Calculated properties

Within a hydrogen-like model (on r2SCAN+rVV10's band mass), the H interstitial in Sn2ZnCdAs4 in I-4, No. 82 (remark: a hydrogen-like estimate) is found to have an ionisation energy of the defect's deepest level with respect to the closer band edge of 0.00 eV and a donor ionization energy of 0.00 eV. The (100) surface plane of NiAcC2 in Amm2, No. 38 (no spin) was studied in DFT (r2SCAN), where its surface energy equals 1.36 J/m². F on O's site in PbB4O7 in Pmn21 was studied in the study of a defect in HSE06 (on r2SCAN's structures), where its dopant donor level below the CBM (HSE06) equals 0.69 eV, its HSE06 defect acceptor level above the VBM equals 4.93 eV and its HSE06-calculated depth ΔE of the deepest defect level from the closer of E_c and E_v equals 0.69 eV. Within DFT (r2SCAN), Sn3ZrO8 in Pmmm, No. 47 is found to have a heat of formation of -2.32 eV atom⁻¹. ScGeTe3 in R-3 was studied in r2SCAN+D4, where its rigidity modulus equals 16 GPa and its Young's modulus (Y) equals 39 GPa. Cu2MgSiTe3S in Cm was studied in r2SCAN+rVV10, where its magnetization M equals 0.00 μ_B/atom. Within DFT (r2SCAN), Al4InN5 in Cmc2_1, No. 36 is found to have a theoretical density of 4.32 g/cm^3, a formation energy with respect to competing phases of 24 meV per atom and a cohesive energy of 5.38 eV atom⁻¹. The He interstitial in Ga2Zr9C6 in P-31m, No. 162 was studied in DFT (r2SCAN), where its single-atom helium binding energy in the host equals -0.98 eV, its relaxation volume of one He interstitial equals 4.2 Å³ and its change in total magnetization of the cell upon insertion of one He atom equals 0.00 μB. Within DFT (r2SCAN), the (0001) surface plane of Zr5Si3C in P6_3/mcm, No. 193 is found to have a surface energy of 2.03 J/m². Within DFT (r2SCAN), Cu4BiNa2O8 in P2/c, No. 13 is found to have a heat of formation of -1.01 eV atom⁻¹. Al4Ga3SbAs6 in R3, No. 146 was studied in hybrid DFT (HSE06), where its computed min. direct gap equals 2.03 eV, its computed E_g^SOC equals 1.86 eV, its theoretical density equals 4.44 g/cm^3 and its formation energy with respect to competing phases equals 19 meV per atom. SnPbF4 in P4/mmm, No. 123 was studied in DFT (r2SCAN), where its rigidity modulus equals 23 GPa and its Young's modulus (Y) equals 63 GPa. Within DFT (PBEsol), Pa7Ca8TeF48 in Fm-3m, No. 225 is found to have a V/N of 21.6 A^3/atom. Within DFT (r2SCAN), Ga2Ca2SrSi2 in Immm, No. 71 is found to have a heat of formation of -0.61 eV atom⁻¹. Bi2LaO4I in P4/mmm, No. 123 was studied in DFT (r2SCAN), where its V/N equals 19.7 A^3/atom. In the lab, it shows a volume of 19.32 Å³/atom (diffraction). NbAg8P7N16 in C2, No. 5 was studied in r2SCANh, where its magnetization M equals 0.00 μ_B/atom.